DFT results

Within PET-OMat-S (machine-learned potential), the (10-11) surface of Mn6 Nb7 (R-3m) (12.6-Å-thick slab) is found to have a surface formation energy of 2.5 J m⁻². Within DFT-r2SCAN, Lu4 S1 Se3 (Pm-3m) is found to have a mean density of states in a window of roughly ±0.4 eV centred on E_F of 0.454 states/eV per atom. Within HSE12s, the (11-20) surface of Hg1 S1 Te3 Zn3 (P3m1) (4.2-Å-thick slab) (remark: doubtful: it includes the strain energy of another functional's geometry) is found to have a surface formation energy of 0.1 J m⁻². Within r²SCAN+SOC, Sn substituting for Hf (SnHf) in C1 Hf1 N3 Ti3 (Pm-3m) (1 in every 4 substituted) is found to have a mean density of states in a window of roughly ±0.4 eV centred on E_F of 0.379 states/eV per atom. Within MS0, a neutral Ag vacancy (VAg) in Ag6 Ca1 La2 (P6/mmm) (27 atoms/cell) is found to have a mean density of states in a window of roughly ±0.4 eV centred on E_F of 0.645 states/eV per atom. Ga4Fe4N (I4/mmm) was studied in DFT-PBEsol (remark: doubtful), where its mean density of states in a window of roughly ±0.4 eV centred on E_F equals 0.924 states/eV per atom. The (001) surface of α-FeSi2 (10.2-Å-thick slab) was studied in r²SCAN+rVV10, where its WF equals 5.6 eV. Measurements on FeSi2 (Cmce) find a work function of 4.7 eV (film, ultraviolet photoelectron spectroscopy). C4 Co1 N6 (P42/mnm) was studied in r²SCAN+rVV10, where its calculated E_gap equals 1.2 eV. Within r²SCAN-L, Sb substituting for P (SbP) (5-fold site) in Cu1 Ir4 La2 P3 (P-4m2) (1 in every 9 substituted) (remark: doubtful: it includes the strain energy of another functional's geometry) is found to have a substitution energy of 1.0 eV. chalcopyrite ZnSnAs2 (I-42d) was studied in DFT-PBEsol, where its volume equals 25 Å^3/atom. In experiments on it, the volume is 25.04 Å³/atom (diffraction). Ba1 Hf1 N4 W1 (P21/m) was studied in DFT-HSE06, where its lattice constant a equals 5.727 angstrom, its lattice parameter b equals 5.878 angstrom, its c-axis lattice parameter equals 7.365 angstrom, its volumetric mass density equals 7.848 g/cm³, its avg. NN distance r_NN equals 1.985 angstrom and its lattice angle β of the conventional cell equals 108.5 deg. Sb substituting for Se (SbSe) in Hg2 Se1 Te1 (P-4m2) (1 in every 8 substituted) was studied in SG4 (remark: doubtful: it includes the strain energy of another functional's geometry), where its substitution energy equals 1.0 eV.